Simulation summary

DFT (r2SCAN) gives tetragonal As1 Ca1 Ni2 Si1 in I4mm a calculated energy band gap of 0.0 eV.
DFT (r2SCAN) gives monoclinic Co3 Fe1 P4 in Pm a calculated energy band gap of 0.0 eV.
hybrid DFT (HSE06) gives monoclinic Sc2 Se3 in P2₁/m a calculated energy band gap of 1.8 eV. In experiments on Sc2 Se3 (Fddd), the band gap is 2.13 eV.
hybrid DFT (HSE06) predicts that triclinic C₁₃H₁₁ClN₂O₂ in P1̄ has a calculated energy band gap of 2.5 eV.
hybrid DFT (HSE06) gives trigonal Ca1 Cl6 Pd1 in P3̄1c a calculated energy band gap of 2.8 eV.
DFT (r2SCAN) predicts that monoclinic Co8 Fe2 Rh1 in C2/m has a calculated energy band gap of 0.0 eV.
r2SCAN+rVV10 predicts that monoclinic Cl1 Si1 Te1 in C2/m has a calculated energy band gap of 1.7 eV.
hybrid DFT (HSE06) predicts that tetragonal Ba2 O4 V1 in I4/mmm has a calculated energy band gap of 2.7 eV.
hybrid DFT (HSE06) predicts that LiBaYO3 in Cmcm has a calculated energy band gap of 4.5 eV.
DFT (r2SCAN) gives Sc6AuAl5 in Cmmm a calculated energy band gap of 0.0 eV.
hybrid DFT (HSE06) gives tetragonal La2 N6 Re2 Th1 in I4/mmm a calculated energy band gap of 0.0 eV.
hybrid DFT (HSE06) gives triclinic In1 O8 V3 in P1 a calculated energy band gap of 2.3 eV.
hybrid DFT (HSE06) gives monoclinic Br4 I1 Na1 in C2/c a calculated energy band gap of 2.7 eV.
hybrid DFT (HSE06) predicts that rhombohedral Mg1 O6 Sb1 Sr2 in R3̄ has a calculated energy band gap of 0.0 eV.
hybrid DFT (HSE06) predicts that monoclinic Cl6 Cs3 Np1 in C2/m has a calculated energy band gap of 3.7 eV.
DFT (r2SCAN) predicts that orthorhombic C1 Cr1 V1 in Fdd2 has a calculated energy band gap of 0.0 eV.
hybrid DFT (HSE06) predicts that monoclinic Cs1 Hf1 S3 in C2/c has a calculated energy band gap of 2.6 eV.
hybrid DFT (HSE06) predicts that monoclinic Ce1 Li2 Sc2 Se6 in C2/m has a calculated energy band gap of 1.9 eV.
hybrid DFT (HSE06) gives triclinic Ag2 Ce1 Cl8 Rb1 in P1̄ a calculated energy band gap of 0.4 eV.
hybrid DFT (HSE06) predicts that tetragonal Ba2 Cr2 Cs1 F11 in I4/mmm has a calculated energy band gap of 5.9 eV.
hybrid DFT (HSE06) gives Rb2NaInBr6 in I4/m a calculated energy band gap of 3.5 eV.
DFT (r2SCAN) gives orthorhombic Hg1 Ru1 Th1 in Cmcm a calculated energy band gap of 0.0 eV.
DFT (r2SCAN) predicts that tetragonal Ba1 N2 Zr1 in I4̄2d has a calculated energy band gap of 2.6 eV. Measurements on Ba1 N2 Zr1 (P4/nmm) find a band gap of 1.97 eV (polycrystal, optical absorption edge).
hybrid DFT (HSE06) gives orthorhombic Ag1 Al1 S4 Sn1 in Imma a calculated energy band gap of 1.4 eV.